| Compound | Symmetry | System | Method | Remark | Result | measured |
|---|---|---|---|---|---|---|
| MoWZrC₂ | R3m | - | PET-OMat-S (machine-learned potential) | - | shear modulus (Hill average) 112.2 GPa; Young's modulus (Hill average) 287.4 GPa; elastic constant C11 384.8 GPa; elastic constant C12 119.2 GPa; elastic constant C13 146.2 GPa; elastic constant C33 374.2 GPa | - |
| ordered Na₀.₅Li₀.₅S | P6₃/mmc | - | revTPSS | - | volume 20 Å³/atom | - |
| Mn3IrN | Pm-3m | +1% biaxial strain in the (001) plane | DFT-PBEsol | doubtful | volume 10 Å³/atom | unstrained Mn3IrN (Pm-3m): volume 11.98 Å³/atom (diffraction) |
| AlIn₂SbAs₂ | P3m1 | - | revPBE | without LO-TO splitting | highest zone-center phonon 331 cm-1 | - |
| cubic SrF₂ | Fm-3m | biaxial ε_∥ = +1.5%, (001) plane | MACE-MPA-0 (machine-learned potential) | - | energy relative to the unstrained cell 3.083 meV/atom; mean in-plane stress, positive in tension 1.900 GPa | - |
| BaPbRu2O6 | Imm2 | - | DFT-PBE | - | formation energy -1.3 eV/atom | - |
| Ca3Zr3Sn2C2 | P-4m2 | -0.5% biaxial strain in the (100) plane | SevenNet-0 (machine-learned potential) | - | energy relative to the unstrained cell 0.470 meV/atom; mean in-plane stress, positive in tension -0.730 GPa | - |
| GaAl3N4 | P-43m | -2% biaxial strain in the (001) plane | WC | - | volume 11 Å³/atom | - |
| AlGaIn₂N₄ | P3m1 | biaxial ε_∥ = +0.5%, (0001) plane | PET-MAD-S 1.6 (machine-learned potential) | - | volume 13 Å³/atom | - |
| Li4NbZn3O8 | R-3m | - | DFT-PBEsol | - | volume 9 Å³/atom | - |
| Mg₁₁Co₂ | I-43m | - | LAK | doubtful | density of states within about 0.4 eV of the Fermi level 0.526 states/eV per atom | - |
| BAs | P-6m2 | - | rev-vdW-DF2 | - | density 3.834 g/cm³; mean distance to the nearest neighbour 1.958 Å; lattice constant a 3.392 Å; mean distance from the As site to its 3 nearest neighbours 1.958 Å | BAs (zincblende, F-43m): density 5.22 g/cm³ (300 K) |
| ordered SnS₀.₅Se₀.₅ | Pmn2₁ | - | rVV10 | without LO-TO splitting | highest zone-center phonon 242 cm-1 | - |
| Al₉Mn₃Ca | C2/m | - | DFT-PBE | - | formation energy -0.3 eV/atom | - |
| GeSnO₃ | Amm2 | - | DFT-PBE | - | electron effective mass 0.36 m_e | - |
| Pb3Si5 | Pmm2 | +2% biaxial strain in the (001) plane | DFT-PBEsol | - | volume 27 Å³/atom | - |
| InOF | Fddd | - | vdW-DF-C09 | without LO-TO splitting | highest zone-center phonon 603 cm-1 | - |
| wurtzite InP | P63mc | at 1 GPa | GW (G0W0 from PBE) | - | theoretical smallest direct gap 1.171 eV | InP (P63mc): band gap 1.42 eV (nanostructure, 300 K, photoluminescence) |
| PtCu4Al2 | R3m | -1.6% uniaxial strain along [0001] | DFT-PBE | - | density of states within about 0.2 eV of the Fermi level 0.327 states/eV per atom; energy relative to the unstrained cell 2.088 meV/atom; uniaxial stress, positive in tension -3.361 GPa | - |
| Li2AgAl | F-43m | - | PET-OMat-S (machine-learned potential) | without LO-TO splitting | highest zone-center phonon 383 cm-1 | - |
| MnBN₂ | P-3m1 | pressurized to 8 GPa | DFT (LDA) | - | density of states within about 0.2 eV of the Fermi level 0.543 states/eV per atom | - |
| ZnO | P42/mnm | - | DFT-PBE | - | volume 13 Å³/atom | ZnO (P63mc): volume 11.90 Å³/atom (293 K, diffraction) |
| Mo2GaC MAX phase | P63/mmc | - | DFT-PBE | - | density 8.478 g/cm³; mean distance to the nearest neighbour 2.281 Å; lattice constant a 3.062 Å; lattice constant c 13.20 Å; mean distance from the Mo site to its 3 nearest neighbours 2.118 Å | density 8.79 g/cm³ (theoretical density from lattice parameters), a = 3.01, c = 13.18 Å (MAX phase) |
| Al₃As₂Sb | P3m1 | under uniaxial strain of +1.5% in the [1-100] direction, other dimensions fixed | DFT-PBEsol | - | energy relative to the unstrained cell 1.889 meV/atom; uniaxial stress, positive in tension 1.656 GPa | - |